Calculated properties

| Formula | Symmetry | measured | Theory | V/N [Å^3/atom] |
|---|---|---|---|---|
| LiLa2PtO6 | #14 | - | r²SCAN | 12.4 |
| Nb12ZnIn3 | Pmmm | - | r²SCAN | 18.3 |
| Y2Cu3Al | #194 | - | r²SCAN | 17.5 |
| Ti3FeN | #63 | - | r²SCAN | 12.6 |
| C19H18N2O | Cc | - | r²SCAN+rVV10 | 8.9 |
| FePd2Pt9 | #123 | - | r²SCAN | 15.0 |
| Zn2CoCl6 | #15 | - | r²SCAN+U+rVV10 | 24.5 |
| HfNb6Mo2 | C2/m | - | r²SCAN | 17.8 |
| HfNiAu | #63 | - | r²SCAN | 16.3 |
| CsDyMgTe3 | #63 | - | r²SCAN+rVV10 | 36.9 |
| K2NaSbF6 | #14 | - | r²SCAN | 16.6 |
| C7H5I2O2Re | #12 | volume = 15.91 Å³/atom (293 K, diffraction) | r²SCAN+rVV10 | 15.2 |
| Sn3PSe2 | #139 | - | r²SCAN+rVV10 | 24.9 |
| CoPd3Al6 | #156 | - | r²SCAN | 15.2 |
| LiTl3Pu2S6 | #12 | - | r²SCAN+rVV10 | 25.2 |
| K3Y2CrSe6 | #12 | - | r²SCAN+rVV10 | 26.8 |